DFT results

SnSi5 [No. 44]; r2SCAN meta-GGA; E_f: 0.08 eV per atom
HfAuCl6 [No. 2]; r2SCAN+D3(BJ); E_f: -1.42 eV per atom
Ba3Sc2Cu2O5Te2 [I4/mmm]; DFT (PBEsol) (remark: doubtful); relative permittivity ε_r (electronic contribution, averaged over directions): 7.043; n_avg (long-wavelength limit, mean over directions): 2.654
ZrW2B2 [No. 139]; SevenNet-0 (machine-learned potential); E_f: -0.36 eV per atom
BeZn3S4 [No. 156]; GLLB-SC; effective mass of electrons: 0.24 m₀
CsScSSe [No. 160]; DFT (PBEsol); volume per atom: 26.6 Å³ per atom
Hf2SSe3 [No. 164]; rVV10; hole conductivity effective mass (directional harmonic mean): 0.485 m₀; G_VRH: 23.49 GPa; VRH Young's modulus: 57.98 GPa; stiffness matrix element C11: 118.0 GPa; stiffness matrix element C12: 24.39 GPa
Ca6SnPbNF [No. 216]; mBEEF; volume per atom: 24.3 Å³ per atom
HfIn5Pt4 [No. 12]; DFT (PBEsol); E_f: -0.57 eV per atom
Nb3MoRu2 [No. 65], biaxially strained by +1.5% in the (001) plane; HSE06 hybrid DFT; density of states within about 0.2 eV of the Fermi energy: 0.410 states/eV per atom; strain energy: 10.75 meV per atom; average in-plane stress (tensile positive): 7.184 GPa
MgCu2O4 [Pmna]; HSE06 hybrid DFT; calculated E_g: 1.84 eV
SrTiN2 [No. 166]; rev-vdW-DF2; density of states within about 0.2 eV of the Fermi energy: 0.061 states/eV per atom
BiSbTe5 [No. 8]; rVV10 (remark: without LO-TO splitting); top zone-centre optical mode: 156 1/cm
Rh3Sn [No. 221], cell parameters taken from Ni3Sn; vdW-DF3-opt1; density of states within about 0.2 eV of the Fermi energy: 0.785 states/eV per atom; average Fermi velocity: 4.081 10⁵ m/s
Mo4C3 [No. 160]; DFT-LDA; calculated E_g: 0.00 eV
InGaAs2 [No. 160]; r2SCAN meta-GGA; cell length a: 4.163 Å; lattice parameter c: 40.96 Å; density: 5.419 g/cc; mean NN distance: 2.515 Å
Li6AsSb [No. 187]; r2SCAN meta-GGA; effective mass of electrons: 0.29 m₀
MgZnO2 [No. 122]; DFT (PBEsol); volume per atom: 11.8 Å³ per atom
NiAl4 [No. 166]; r2SCAN meta-GGA; calculated E_g: 0.00 eV
Ni2Ge [No. 194]; DFT (PBEsol) (remark: without LO-TO splitting); top zone-centre optical mode: 299 1/cm
LiFeSn2O6 [No. 146]; HSE06 hybrid DFT (remark: not the ground state); E_f: -1.71 eV per atom
Hf2PbGeO8 [No. 35]; DFT (PBEsol); bulk modulus B: 197 GPa
Cd3Hg3Se2Te4 [No. 8], +2.4% strain applied along the [010] axis; DFT (PBEsol); strain energy: 2.072 meV per atom; σ (uniaxial, tension positive): 0.845 GPa
MgThI2Br4 [C2/m]; r2SCAN+D3(BJ); E_f: -1.86 eV per atom
TiSi3C4 [No. 156], +0.8% strain applied along the [0001] axis; MS-B86bl; strain energy: 0.919 meV per atom; σ (uniaxial, tension positive): 3.400 GPa
HgO2 [No. 205], under an applied pressure of 15 GPa; N12-SX; calculated E_g: 1.35 eV
Ir2BiSbP2 [No. 4]; BEEF-vdW; volume per atom: 19.9 Å³ per atom
3R-MoSe2, -2.4% strain applied along the [0001] axis; DFT-LDA; calculated E_g: 0.70 eV; vs experimental value: MoSe2 (R3m): optical gap = 1.54 eV (nanostructure, 1 layer, photoluminescence)
Na5LiTePo2 [No. 44]; r2SCAN meta-GGA; calculated E_g: 2.14 eV
Si2N2O [Cmc21]; GLLB-SC; calculated min. direct gap: 8.150 eV
Li2TlAsSe4 [I-42m]; MACE-MPA-0 (machine-learned potential) (remark: without LO-TO splitting); top zone-centre optical mode: 275 1/cm
HgMg3Se3Te [No. 156], biaxially strained by -2.4% in the (11-20) plane; PBEsol+D3 (remark: doubtful: this method may have relaxed the cell to another structure than the given one); strain energy: 1.571 meV per atom; average in-plane stress (tensile positive): -0.286 GPa